Calculated properties

Q: What does DFT-r2SCAN give for Mg3HfTi2Pt6 (space group Cmmm)?
A: The density of states within about 0.4 eV of the Fermi energy is 0.398 states/eV per atom, the near-E$_{F}$ spin polarization is 18.13 % and the largest local spin magnetic moment μ$_{spin}$ is 0.683 μB.

Task: estimate the SevenNet-0 (machine-learned potential) result for Ca$_{4}$SnSiO$_{8}$ (space group Cmmm).
Answer: lowest zone-center optical phonon frequency (negative if imaginary) -165.2 1/cm

Q: What does RPA@PBEsol give for cobalt nickel germanide (CoNi$_{2}$Ge) (space group P4/mmm) (remark: doubtful: it includes the strain energy of another functional's geometry)?
A: The ΔE$_{f}$ is -0.2 eV/atom.

Q: What does DFT-PBEsol give for intermetallic Ti$_{2}$CoMg (space group F-43m) (remark: doubtful: a reported test of magnetic order or of stability may not show what is said of it)?
A: The largest local spin magnetic moment μ$_{spin}$ is 0.800 μB.

Q: What does evGW0@r²SCAN give for In$_{3}$Ga$_{2}$As$_{2}$Sb$_{3}$ (space group C2)?
A: The calculated band gap is 0.5 eV.

Q: What does DFT-PBEsol give for intermetallic AuZn$_{5}$ (space group P2$_{1}$/m) (biaxially strained by -0.75% in the (010) plane)?
A: The mean atomic volume is 15 A^3/atom.

Q: What does AM05 give for Li$_{2}$TlICl$_{2}$ (space group I-42m)?
A: The m$_{e}$* is 0.56 m0.

Task: estimate the DFT-r2SCAN result for SrB$_{2}$O$_{3}$F$_{2}$ (space group P31m).
Answer: elastic tensor component C$_{33}$ 127.6 GPa, elastic tensor component C$_{44}$ 50.10 GPa, Poisson's ratio (Hill) 0.204, polycrystalline longitudinal sound velocity 6.848 km/s, transverse wave speed c$_{T}$ in a polycrystalline solid 4.176 km/s and Debye temperature (elastic) 640.4 K

Q: What does N12 give for intermetallic Ti$_{2}$Co$_{3}$Mg$_{2}$ (space group R3m)?
A: The net spin moment is 0.3 μB/atom.

Task: estimate the HISS+SOC result for intermetallic YPdAl$_{5}$ (space group P4/mmm) (uniaxial [100] strain of -1%).
Answer: density of states within about 0.2 eV of the Fermi energy 0.255 states/eV per atom

Task: estimate the DFT-r2SCAN result for hafnium oxide (Hf$_{2}$O) (space group P4$_{2}$/mnm).
Answer: calculated density 13.39 g/cm³, nearest-neighbor distance averaged over all atoms 2.174 Å, a-axis lattice constant 5.327 Å, cell parameter along the c axis 3.259 Å and average of the 3 shortest interatomic distances from the Hf site 2.244 Å

Task: estimate the PET-OMAD-S (machine-learned potential) result for chalcopyrite MgSiP2 (space group I-42d) (+0.5% uniaxial strain along [100]).
Answer: strain energy E$_{s}$ 0.130 meV/atom and σ (uniaxial, tension positive) 0.369 GPa

As measured, MgBi2O6 (P42/mnm) has an optical gap of 1.61 eV (diffuse reflectance).
Task: estimate the HSE12 result for MgBi2O6 (space group P-31m).
Answer: calculated E$_{g}$^dir 2.521 eV

Q: What does SevenNet-0 (machine-learned potential) give for C54 TiGe$_{2}$ (+3% strain along [100], no Poisson relaxation)?
A: The strain energy E$_{s}$ is 5.997 meV/atom and the σ (uniaxial, tension positive) is 4.022 GPa.

Task: estimate the PET-OMat-S (machine-learned potential) result for intermetallic Sc$_{2}$PdZn (space group Fm-3m).
Answer: mean atomic volume 19 A^3/atom

Q: What does TM give for intermetallic MgPtNiIn (space group F-43m) (under 6 GPa pressure)?
A: The calculated band gap is 0.0 eV.

Task: estimate the PET-OMat-S (machine-learned potential) result for Al$_{8}$P$_{5}$Bi$_{3}$ (space group Amm2) (remark: without LO-TO splitting).
Answer: highest phonon wavenumber at q = 0 (without LO–TO splitting) 402 1/cm

Task: estimate the r²SCAN+rVV10 result for Sn$_{3}$Ti$_{2}$SSe$_{9}$ (space group P3m1) (in the Sn$_{3}$Zr$_{2}$SSe$_{9}$ lattice).
Answer: nearest-neighbor distance averaged over all atoms 2.659 Å and average of the 6 shortest interatomic distances from the Ti site 2.614 Å

Q: What does r²SCAN+D3(BJ) give for C$_{11}$H$_{6}$ClO$_{3}$P (space group P-1) (under 4.5 GPa pressure)?
A: The distance from O to its farthest first-shell neighbor is 1.399 Å and the relative change in volume ΔV/V$_{0}$ is -17.32 %.

Task: estimate the DFT-r2SCAN result for MoNi2Ag (space group P4/mmm).
Answer: calculated band gap 0.0 eV

Q: What does RS-DDH give for lead tin oxide (Pb$_{2}$Sn$_{3}$O$_{8}$) (space group C2/m) (in the Ca$_{2}$Sn$_{3}$O$_{8}$ lattice)?
A: The calculated band gap is 3.4 eV.

Task: estimate the DFT (LDA) result for cadmium tantalum oxide (CdTa$_{2}$O$_{6}$) (space group P4$_{2}$/mnm) (remark: doubtful: it includes the strain energy of another functional's geometry).
Answer: ΔE$_{f}$ -2.8 eV/atom

Task: estimate the DFT-HSE06 result for Cd$_{4}$HgS$_{4}$Te (space group Cm) (biaxially strained by +1.6% in the (001) plane).
Answer: calculated E$_{g}$^dir 1.069 eV, strain energy E$_{s}$ 2.499 meV/atom and mean in-plane normal stress in the tension-positive convention 0.991 GPa

When Mn3Sn (hexagonal, AB-stacked breathing kagome, P63/mmc) is measured, the ordered moment is 3 μB (for Mn, neutron diffraction).
Q: What does BEEF-vdW give for intermetallic Mn$_{3}$Sn (space group Fm-3m) (remark: not the ground state)?
A: The density of states within about 0.2 eV of the Fermi energy is 0.876 states/eV per atom, the mean carrier speed at the Fermi energy is 2.109 10⁵ m/s, the near-E$_{F}$ spin polarization is 42.44 %, the largest local spin magnetic moment μ$_{spin}$ is 2.886 μB and the energy difference ΔE with respect to the P63/mmc phase is 60.12 meV/atom.